Simulation summary

formula & symmetry & system & method & remark & result & measured \\
\hline
cubic perovskite barium ruthenium trioxide & - & - & hybrid DFT (HSE06) & - & magnetic moment 0.4 μ_B/atom & saturation moment per atom 0.16 μB (3C cubic perovskite) \\
monoclinic B$_5$GaN$_4$P$_2$ & Cm & - & PBE+D3(BJ) & doubtful & hole effective mass m$_h$* harmonically averaged over directions 0.446 mₑ & - \\
monoclinic scandium orthotantalate (ScTaO$_4$) & P2$_1$/c & - & RPBE & doubtful: it includes the strain energy of another functional's geometry & formation energy from the elements -3.0 eV atom⁻¹ & - \\
rhombohedral Pb$_4$SSe$_2$Te & R3m & biaxial ε$_∥$ = +0.5%, (0001) plane & PET-OMat-S (machine-learned potential) & - & elastic strain energy 0.285 meV/atom; mean in-plane normal stress in the tension-positive convention 0.287 GPa & - \\
Li2NiZrO4 & C2/m & - & MACE-MPA-0 (machine-learned potential) & - & atomic volume 10 Å3/atom & - \\
trigonal Ge$_7$Pb$_5$ & P3 & - & DFT-PBE & - & formation energy from the elements 0.3 eV atom⁻¹ & - \\
Cu4CoNiSn2 & Amm2 & -1.2% uniaxial strain along [001] & DFT-PBE & - & lattice parameter a 4.338 angstrom; lattice constant b 5.371 angstrom; c-axis length 9.478 angstrom; crystal density 9.162 g cm⁻³; average nearest-neighbor distance ⟨d$_{NN}$⟩ 2.580 angstrom; smallest first-neighbour distance of copper 2.529 angstrom & - \\
cubic SSeSn$_2$ & Fd$\bar{3}$m & - & DFT-PBEsol & - & calculated band-gap energy 0.0 eV & - \\